First-principles data

Si₇C [P4̄m2], at 15 GPa by GFN1-xTB (tight binding) → mean atomic volume 17 A^3/atom
stannite Cu₂CdSiTe₄, biaxially strained by +3% in the (110) plane by r²SCAN → mean atomic volume 29 A^3/atom
ordered Cd₀.₂₅Zn₀.₇₅O [P4̄m2] by optB86b-vdW → mean atomic volume 13 A^3/atom
Zr2SSe2Te [Cm], -1% uniaxial strain along [010] by rev-vdW-DF2 → mean atomic volume 26 A^3/atom
211 MAX phase Nb₂AlC by PET-OMat-S (machine-learned potential) → mean atomic volume 15 A^3/atom
Bi2Te2Se [P21/m] by PET-OMat-S (machine-learned potential) → mean atomic volume 34 A^3/atom
NbPtCu4 [F-43m] by PET-OMat-S (machine-learned potential) → mean atomic volume 13 A^3/atom
Ba₂CaNbO₆ [C2/m] by r²SCAN → mean atomic volume 15 A^3/atom
BaSrSn [F4̄3m] by AM05 → mean atomic volume 45 A^3/atom
rubidium tetrachloropalladate [P4/mmm] by PET-MAD-S 1.6+D3(BJ) (machine-learned potential) → mean atomic volume 31 A^3/atom
LaIBr₂ [Cmc2₁] by SevenNet-l3i5+D3(BJ) (machine-learned potential) → mean atomic volume 33 A^3/atom
Y₂CoCuC [P4/mmm] by rSCAN → mean atomic volume 17 A^3/atom
WSi₅C₆ [P3m1] by GFN1-xTB (tight binding) → mean atomic volume 12 A^3/atom
AuAgF₆ [R3̄] by HISS → mean atomic volume 18 A^3/atom
CaAg₂Se₄ [I4₁/a] by r²SCAN → mean atomic volume 25 A^3/atom
MgCdHgSeTe₂ [P1] by PET-OMat-S (machine-learned potential) → mean atomic volume 33 A^3/atom
TaW5 [Cmmm] by EAM (force field) → mean atomic volume 16 A^3/atom
magnesium orthogermanate [Imma], at 4 GPa by r2SCAN+SOC → mean atomic volume 10 A^3/atom [experimental value: Mg2GeO4 (Fd-3m) at ambient pressure: volume = 10.01 Å³/atom (diffraction)]
Hg₅S₂SeTe₂ [R3m] by r²SCAN → mean atomic volume 30 A^3/atom
ordered ZnS₀.₂₅Se₀.₇₅ [P3m1], biaxially strained by -1.5% in the (0001) plane by HSE06 → mean atomic volume 22 A^3/atom
BeO [P63/m], at 3 GPa by r²SCAN → mean atomic volume 8 A^3/atom [experimental value: BeO (P63mc) at ambient pressure: volume = 6.90 Å³/atom (diffraction)]
HfGeO4 [I41/amd] by MS1 → mean atomic volume 12 A^3/atom [experimental value: HfGeO4 (I41/a): volume = 10.34 Å³/atom (diffraction)]
hafnium oxysulfide [P4/nmm] by MS0 → mean atomic volume 13 A^3/atom
CsRbInGaO4 [I-4] by optB88-vdW → mean atomic volume 19 A^3/atom
germanium diphosphide [Pa3̄] by MACE-MPA-0 (machine-learned potential) → mean atomic volume 18 A^3/atom
Ba₂Au₂SnAs [P6̄m2] by r²SCAN → mean atomic volume 30 A^3/atom
CoNi4Al5 [P4/mmm] by PBEsol → mean atomic volume 12 A^3/atom
Ga₃AlNSb₂As [Pm] by r2SCAN+D4 → mean atomic volume 21 A^3/atom
RaAuSeF [P4/nmm] by r²SCAN → mean atomic volume 23 A^3/atom
CaMg₂Hg₂ [I4/mmm] by PET-MAD-S 1.6 (machine-learned potential) → mean atomic volume 25 A^3/atom
PbB₂SO₂F₂ [Cm] by LDA → mean atomic volume 12 A^3/atom
ZrPt₃Si₂ [P6/mmm] by PET-OMat-S (machine-learned potential) → mean atomic volume 16 A^3/atom